{"formula": "Ru4AsP", "sg": "P4mm", "xc": "r²SCAN", "unit cell dimension a [angstrom]": 3.808, "lattice parameter c [angstrom]": 5.870}
{"formula": "Fe3P", "sg": "I-4", "case": "neutral P antisite on the Fe site (next to 12 Fe and 2 P), 32-atom cell", "xc": "GGA-PBEsol", "density of states within about 0.4 eV of the Fermi energy [states/eV per atom]": 0.950, "spin polarization near the Fermi level [%]": -21.86, "total spin magnetic moment of the cell [μB]": 37.61, "maximum site-projected spin moment [μB]": 2.105}
{"formula": "CoNi3GeSi3", "sg": "Imm2", "xc": "GGA-PBEsol", "formation energy [eV/atom]": -0.49}
{"formula": "P2-NaCoO2", "sg": "P63/mmc", "case": "(11-20) slab, 7.3 Å film", "xc": "vdW-DF-cx", "WF [eV]": 2.75}
{"formula": "stishovite (SiO2)", "sg": "P42/mnm", "case": "F substituting for O, 1 in 16", "xc": "r²SCAN", "substitution energy [eV]": 5.15}
{"formula": "MgAl4", "sg": "C2/m", "xc": "PET-OMAD-S (machine-learned potential)", "lowest zone-centre optic mode frequency (negative when imaginary) [cm⁻¹]": 140.9}
{"formula": "TaS2", "case": "Fe substituting for Ta in a sheet, 1 in 12", "xc": "r²SCAN", "remark": "doubtful", "WF [eV]": 5.29}
{"formula": "B1 PbTe", "xc": "PET-OMat-S (machine-learned potential)", "volume [Å³/atom]": 35.5, "measured": "volume = 29.18 Å³/atom (diffraction)"}
{"formula": "InAlP2", "sg": "R3m", "case": "(11-20) slab, 9.9 Å film", "xc": "HSE", "E_vac − E_CBM [eV]": 4.13}
{"formula": "LaPd2Si2", "sg": "I4/mmm", "case": "Al substituting for Si, under +1.5% of biaxial strain in the (001) plane, 25% Al", "xc": "GGA-PBE", "density of states within about 0.4 eV of the Fermi energy [states/eV per atom]": 0.611}
{"formula": "Ti3NbN4", "sg": "P4/mmm", "case": "(110) slab, 10.8 Å film", "xc": "GGA-PBE", "density of states within about 0.2 eV of the Fermi energy [states/eV per atom]": 0.431}
{"formula": "InAlS2O", "sg": "C2", "xc": "r2SCAN+D3(BJ)", "formation energy [eV/atom]": -1.41}
{"formula": "orthorhombic GeSe", "xc": "rev-vdW-DF2", "volume [Å³/atom]": 23.5, "measured": "volume = 22.57 Å³/atom (diffraction)"}
{"formula": "Ti5Ge3", "sg": "P63/mcm", "case": "neutral Ti vacancy (8-fold site), 32-atom cell", "xc": "MS2", "density of states within about 0.4 eV of the Fermi energy [states/eV per atom]": 0.701}
{"formula": "Mo4Se4TeS3", "sg": "Cm", "case": "Br substituting for Se (site 1 of 4), 1 in 8", "xc": "LDA", "remark": "doubtful: it includes the strain energy of another functional's geometry", "substitution energy [eV]": 0.39}
{"formula": "MoPt2Si3", "sg": "Pmc21", "case": "As substituting for Si (next to 1 Mo, 5 Pt and 2 Si), 1 in 12", "xc": "GGA-PBE", "density of states within about 0.4 eV of the Fermi energy [states/eV per atom]": 0.238}
{"formula": "ScInAl2N4", "sg": "I-4", "case": "Pb substituting for In, under -1% of biaxial strain in the (001) plane, 1 in 4", "xc": "GGA-PBEsol", "substitution energy [eV]": 2.31}
{"formula": "Ga2TeSe", "sg": "Cm", "case": "two-dimensional structure, 1 layer", "xc": "PBE+D3(BJ)", "mean NN distance [angstrom]": 2.517, "vertical distance between the top and bottom atoms [angstrom]": 3.448, "unit cell dimension a [angstrom]": 3.932, "lattice parameter b [angstrom]": 9.904}
{"formula": "η2-AlCu", "case": "(100) slab, 13.9 Å film", "xc": "r²SCAN", "specific surface energy [J/m^2]": 1.50}
{"formula": "TaMoN", "sg": "P4/nmm", "case": "neutral N vacancy, 24-atom cell", "xc": "GGA-PBE", "average outward movement of the atoms coordinating the defect site [angstrom]": -0.022, "greatest distance moved by any host atom [angstrom]": 0.121}
{"formula": "ZrPtGe2", "sg": "Pmn21", "case": "(100) slab, 4.1 Å film", "xc": "r²SCAN", "computed band-gap energy [eV]": 0.00}
{"formula": "CuPt-ordered Ga2AsSb", "sg": "R3m", "case": "neutral Sb vacancy, 28-atom cell, from the pure elements", "xc": "GGA-PBE", "formation enthalpy [eV]": 2.20}
{"formula": "Ge4Si3C", "sg": "R3m", "case": "neutral Ge vacancy (site 4 of 4), 32-atom cell, from the pure elements", "xc": "LDA", "remark": "doubtful: it includes the strain energy of another functional's geometry", "formation enthalpy [eV]": 1.92}
{"formula": "Ti2CoCuSb2", "sg": "R3m", "xc": "GGA-PBEsol", "formation energy [eV/atom]": -0.36}